DFT results

| Crystal | Space group | Case | Method | Average volume per atom [A^3/atom] | experimental value |
|---|---|---|---|---|---|
| Ge2Si | No. 225 | - | DFT (PBE) | 20.0 | - |
| ordered Al0.5In0.5N | No. 187 | - | PBE+D3(BJ) | 17.4 | - |
| SnO2 | Fddd | - | PBE+D3 | 23.3 | SnO2 (P42/mnm): volume 11.92 Å³/atom (diffraction) |
| GaAl2Sb3 | Imm2 | - | MACE-MPA-0 (machine-learned potential) | 29.9 | - |
| In2NSb | No. 156 | - | r2SCAN meta-GGA | 24.0 | - |
| ScNi2Si2 | I4/mmm | - | MACE-MPA-0 (machine-learned potential) | 14.0 | - |
| VW3MoC4N | Cm | +1.5% uniaxial strain along [100] | MACE-MPA-0 (machine-learned potential) | 10.1 | - |
| ordered NaCl0.5Br0.5 | No. 166 | (10-10) biaxial strain, ε = -1% | PBE+D3(BJ) | 23.5 | - |
| PtPdSi2 | No. 11 | - | DFT (PBEsol) | 14.7 | - |
| 27R-silicon carbide | No. 160 | +0.75% [1-100] uniaxial strain | DFT (PBE) | 10.6 | unstrained SiC (27-layer polytype, R3m): volume 10.34 Å³/atom (diffraction) |
| YAl2N3 | No. 164 | - | MACE-MPA-0 (machine-learned potential) | 10.5 | - |
| ordered W0.5Mo0.5SiC2 | No. 156 | (0001) biaxial strain, ε = -0.5% | PET-OMAD-S (machine-learned potential) | 11.4 | - |
| HfW3Si8 | No. 65 | - | PET-OMAD-S (machine-learned potential) | 13.9 | - |
| ordered Hf0.5Ti0.5Si1.5Ge0.5 | No. 8 | - | PET-OMat-S (machine-learned potential) | 15.8 | - |
| β-gallium selenide | No. 194 | relaxed from P63/mmc | DFT-LDA | 23.9 | volume 24.24 Å³/atom (diffraction) |
| SrIn2As2 | No. 194 | -3.6% [11-20] uniaxial strain | r2SCAN meta-GGA | 28.0 | - |